Calculated properties

* Mg2SeTe (I-42d): r2SCAN average high-frequency dielectric constant 4.666, direction-averaged n(0) 2.160, refractive index difference ne − no 0.003
* AlYO3 perovskite, under biaxial strain of -2.4% in the (001) plane: LDA average high-frequency dielectric constant 4.190, direction-averaged n(0) 2.047; vs lab value: unstrained AlYO3 (Pnma): refractive index = 1.95 (298 K, Ce-activated); unstrained AlYO3 (orthorhombic distorted perovskite (Pbnm), Pnma): electronic permittivity = 3.7 (single crystal, along c, 300 K, spectroscopic ellipsometry)
* Mg2SiTe3Se (Cm): PBEsol average high-frequency dielectric constant 6.440, direction-averaged n(0) 2.538
* HfGeO4 (I41/amd): r2SCAN+D3(BJ) average high-frequency dielectric constant 3.990, direction-averaged n(0) 1.998, refractive index difference ne − no 0.102